DFT results

formula  symmetry  case  theory  remark  result  experiment
CsHf₆Te₂  Cmce  -  r2SCAN+rVV10  the magnetic order is undecided  site magnetic moment (max.) 0.06 μB; μ_0M_s 0.02 T; magnitude of the spin polarization at the Fermi level 11 %; min(E_non-FM) − EFM 0.4 meV per magnetic atom  -
Y2Ir3Al9  Cmcm  (010) surface  r²SCAN  -  surface energy σ 1.7 J/m2  -
BiRh₂Te₃  Pc  -  r²SCAN  -  mean atomic volume 24 Å^3/atom  -
TaInSi  P4/nmm  -  r²SCAN  -  mean atomic volume 18 Å^3/atom  -
Hf₆W₃Mo₂Re₆Zn  C2  -  r²SCAN  -  mass density 15.91 g/cm^3; E_compound − E_competing phases 19 meV/atom; cohesion energy 6.98 eV per atom; total DOS at the Fermi energy 0.53 per eV per atom  -
Ba₆RuSb₂(111) surface  Fm3̄m  -  r2SCAN+rVV10  -  E_vac − EF 2.2 eV  -
ordered GeSe₀.₇₅S₀.₂₅  Pmn2₁  -  HSE06 with spin-orbit coupling where it matters, at 300 K  -  valence-band DOS effective mass md* from HSE06 1.13 m_0  -
LaOI  P4/nmm  -  HSE06  -  calculated Eg (direct) 4.70 eV  optical gap = 4.82 eV (powder, diffuse reflectance edge)
W₅Si₃  P4/nmm  -  r²SCAN  -  elastic shear modulus 175 GPa; elastic modulus 433 GPa  -
Yb2GeS4  Pnma  -  r2SCAN+rVV10  -  calculated bandgap energy 0.0 eV  -
Mg2Al  Fddd  -  r²SCAN  -  elastic shear modulus 16 GPa; elastic modulus 44 GPa  -
Ni₅Te₃  Pmmn  -  r²SCAN  -  mass density 8.60 g/cm^3; E_compound − E_competing phases 39 meV/atom; cohesion energy 3.87 eV per atom; total DOS at the Fermi energy 0.71 per eV per atom  -